First-principles data

HgCo2O4 in Fd-3m, no spin by DFT (r2SCAN) -> incompressibility 205 GPa
Cs12Ag2S5 in P-1 by DFT (PBE) -> magnetic moment 0.00 μ_B/atom
ε-Bi2O3 in Pccn by DFT (r2SCAN) -> V/N 18.2 Å3/atom [measured: volume 17.62 Å³/atom (293 K, diffraction)]
NaAlSiS₄ in I222 by HSEsol -> formation enthalpy -1.12 eV atom⁻¹